{"formula": "HfGeO₄", "sg": "C2/m", "case": "cell parameters taken from HfTiO₄", "xc": "PBEsol", "static permittivity": 16.2}
{"formula": "ordered Sn₀.₅Si₀.₅C", "sg": "P-4m2", "case": "-0.5% (100) biaxial strain", "xc": "PBEsol", "static permittivity": 12.3}
{"formula": "ordered In₀.₅Al₀.₅P", "sg": "P3m1", "case": "+0.5% (0001) biaxial strain", "xc": "PBE", "remark": "doubtful", "static permittivity": 12.0}
{"formula": "zinc-blende BeS", "sg": "F-43m", "xc": "PBE", "static permittivity": 7.3}
{"formula": "Al₅YN₆", "sg": "R32", "case": "cell parameters taken from ScAl₅N₆", "xc": "PBE", "static permittivity": 52.5}
{"formula": "2H-GaAgO₂", "xc": "PBE", "static permittivity": 11.6}
{"formula": "GaAl3O6", "sg": "R-3", "case": "+2% biaxial strain in the (0001) plane, other dimensions held", "xc": "PBEsol", "static permittivity": 11.0}
{"formula": "MgZnO2", "sg": "R3m", "xc": "PBEsol", "static permittivity": 7.6}
{"formula": "AlInYN₃", "sg": "P-3m1", "case": "ordered, space group P-3m1, 33% unlike pairs", "xc": "PBE", "static permittivity": 59.7}
{"formula": "LuF₃", "sg": "P-3m1", "xc": "PBE", "remark": "doubtful", "static permittivity": 11.2, "observed": "LuF3 (Pnma): static permittivity = 9.629 (along b, 295 K, polarized infrared reflectance)"}
{"formula": "antifluorite Li₂S", "sg": "Fm-3m", "case": "+3.6% (110) biaxial strain", "xc": "PBE", "static permittivity": 8.7}
{"formula": "zinc-blende ZnS", "sg": "F-43m", "case": "at 2 GPa", "xc": "PBE", "static permittivity": 9.0, "observed": "ZnS (sphalerite, F-43m) at ambient pressure: static permittivity = 8.37 (298 K, at 10 kHz)"}
{"formula": "Al₄CdMgO₈", "sg": "F-43m", "xc": "PBEsol", "static permittivity": 8.8}
{"formula": "CuAu-ordered Ga₀.₅Al₀.₅N", "sg": "P-4m2", "case": "-1% (110) biaxial strain", "xc": "PBE", "static permittivity": 9.5}
{"formula": "hexagonal LaBr3", "sg": "P63/m", "case": "+2.4% biaxial strain in the (0001) plane, other dimensions held", "xc": "PBEsol", "static permittivity": 10.1}
{"formula": "cubic BaZrO3", "sg": "Pm-3m", "case": "at 1.5 GPa", "xc": "LDA", "static permittivity": 56.9, "observed": "BaZrO3 (Pm-3m) at ambient pressure: static permittivity = 39"}
{"formula": "HfO₂", "sg": "P4₂/nmc", "xc": "PBEsol", "remark": "doubtful", "static permittivity": 61.4, "observed": "HfO2 (phase not stated): static permittivity = 25 (gate dielectric)"}
{"formula": "MgS", "sg": "P6₃mc", "case": "+2% (0001) biaxial strain", "xc": "r2SCAN", "static permittivity": 6.5, "observed": "unstrained MgS (rock salt, Fm-3m): static permittivity = 11"}
{"formula": "SnS₂", "sg": "I-42d", "xc": "PBEsol", "static permittivity": 10.2, "observed": "SnS2 (P-3m1): static permittivity = 17.8 (in the basal plane, infrared reflectivity)"}
{"formula": "ordered Sn₀.₂Si₀.₈C", "sg": "R3m", "xc": "PBE", "static permittivity": 11.2}
{"formula": "WN₂", "sg": "P6₃/mmc", "case": "uniaxial [0001] strain of -2.4%", "xc": "PBE", "static permittivity": 14.2}
{"formula": "LaYO3", "sg": "P3m1", "case": "+1.2% uniaxial strain along [1-100]", "xc": "PBE", "static permittivity": 24.4, "observed": "LaYO3 (Pnma): static permittivity = 29 (film, La2O3 and Y2O3 combined 1:1)"}
{"formula": "Ag₂K₂GeSe₄", "sg": "Fddd", "xc": "PBE", "remark": "doubtful", "static permittivity": 13.2}
{"formula": "HgNa₂O₂", "sg": "I4/mmm", "case": "+1.6% (001) biaxial strain", "xc": "PBE", "static permittivity": 7.7}
{"formula": "SnHfZn₂O₆", "sg": "R3", "case": "under an applied pressure of 8 GPa", "xc": "PBEsol", "static permittivity": 18.8}
{"formula": "BAlN2", "sg": "P3m1", "xc": "PBE", "static permittivity": 9.7}
{"formula": "LiF", "sg": "Fm-3m", "case": "uniaxial [001] strain of +0.8%", "xc": "PBEsol", "static permittivity": 9.4, "observed": "unstrained LiF (NaCl structure, Fm-3m): static permittivity = 9.27"}
{"formula": "BCT-ZnO", "case": "-0.5% (001) biaxial strain", "xc": "PBE", "remark": "doubtful", "static permittivity": 10.2, "observed": "unstrained ZnO (P63mc): static permittivity = 8.84"}
{"formula": "w-BN", "case": "uniaxial [1-100] strain of -1.2%", "xc": "PBE", "static permittivity": 6.8, "observed": "unstrained BN (phase not stated): static permittivity = 7.1 (298 K, from infrared measurement)"}
{"formula": "BaSrOS", "sg": "R3m", "xc": "PBE", "static permittivity": 24.0}
{"formula": "SnSi7C8", "sg": "Pm", "case": "+6.75% shear strain between [010] and [001]", "xc": "PBE", "static permittivity": 11.2}
{"formula": "CdS", "sg": "P6₃mc", "xc": "PBEsol", "remark": "doubtful", "static permittivity": 9.7, "observed": "CdS (wurtzite, P63mc): static permittivity = 8.7 (298 K, clamped)"}